{"compound": "iridarsenite (IrAs2)", "space_group": "P2_1/c, monoclinic", "method": "r²SCAN", "average volume per atom [Å³ per atom]": 17.6, "measured": "volume = 17.34 Å³/atom (diffraction)"}
{"compound": "BiS2 (bismuth sulfide)", "space_group": "C2/m, monoclinic", "method": "r²SCAN+rVV10", "average volume per atom [Å³ per atom]": 24.0}
{"compound": "cubic Rb2GeF6", "method": "HSE06", "average volume per atom [Å³ per atom]": 18.1, "measured": "Rb2GeF6 (P63mc): volume = 16.35 Å³/atom (diffraction)"}
{"compound": "Ti3Ag intermetallic", "space_group": "P4/nmm, tetragonal", "method": "r²SCAN", "average volume per atom [Å³ per atom]": 17.2, "measured": "Ti3Ag (P4/mmm): volume = 17.31 Å³/atom (diffraction)"}
{"compound": "PdSbTe", "space_group": "P213", "method": "rev-vdW-DF2", "average volume per atom [Å³ per atom]": 24.0, "measured": "volume = 23.27 Å³/atom (diffraction)"}
{"compound": "TiSn2O6 (titanium tin oxide)", "space_group": "P-42_1m, tetragonal", "method": "r²SCAN", "average volume per atom [Å³ per atom]": 11.5}
{"compound": "NaLuTi2O6 (sodium lutetium titanium oxide)", "space_group": "Pmn2_1, orthorhombic", "method": "HSEsol", "average volume per atom [Å³ per atom]": 10.5}
{"compound": "ScBiTeO6", "space_group": "P-31c, trigonal", "method": "r²SCAN", "average volume per atom [Å³ per atom]": 13.5}